With HSE06, we obtain for Pt2Ag in P-3m1 a volume of 16 Å^3/atom.
With PBEsol, we obtain for La2Co2Si3Ge3 in Pmn2_1 (2 + 2 superlattice) a volume of 17 Å^3/atom.
With PBEsol, we obtain for Sc2ZnS in Cmcm a volume of 18 Å^3/atom.
Calculations on ordered ZrSi0.5Ge0.5 in Pmc2_1 (1 + 1 superlattice) with PBEsol yield a volume of 18 Å^3/atom.
Calculations on TaTe2 in P-6m2 with rVV10 yield a volume of 28 Å^3/atom. In experiments on TaTe2 (C2/m), the volume is 26.32 Å³/atom (diffraction).
With r2SCAN, we obtain for BaCoRhAsP in C222 (1 + 1 superlattice) a volume of 20 Å^3/atom.
With MS0, we obtain for Mg4ZnSiAl4 in Pmma (2 + 2 superlattice) a volume of 18 Å^3/atom.
Calculations on Ca6Mg2CN in P4/mmm (2 + 2 superlattice) with PET-MAD-S 1.6 (machine-learned potential) yield a volume of 26 Å^3/atom.
With MACE-MPA-0 (machine-learned potential), we obtain for AgIn in Pnma a volume of 22 Å^3/atom.
Calculations on HfZrO4 in Pm (1 + 1 superlattice) with PET-OMat-S+D3(BJ) (machine-learned potential) yield a volume of 11 Å^3/atom.
With HSE06, we obtain for LaAu4In in F-43m a volume of 21 Å^3/atom.
With MACE-MPA-0 (machine-learned potential), we obtain for RhSbS in P2_13 a volume of 19 Å^3/atom.
With PET-OMat-S (machine-learned potential), we obtain for ScNbN2 in P6_3/mmc a volume of 11 Å^3/atom.
With PET-OMAD-S+D3(BJ) (machine-learned potential), we obtain for K2AlRhSeS3 in Cm (2 + 2 superlattice) a volume of 20 Å^3/atom.
Calculations on Al2SSe2 in I41md with r2SCAN yield a volume of 27 Å^3/atom.
Calculations on C15 ZrV2 in Fd-3m with vdW-DF2 yield a volume of 18 Å^3/atom. Experiment gives it a volume of 17.15 Å³/atom (diffraction).